First-principles data

Calculations on hexagonal CrH (P63/mmc) with PBE+D3 yield a spin magnetic moment μS on the chromium atom of 0.00 μB.
Calculations on wurtzite BeO (P6₃mc, #186) with HSE06+D3 yield a V/N of 7 Å^3/atom. When it is measured, the volume is 6.90 Å³/atom (diffraction).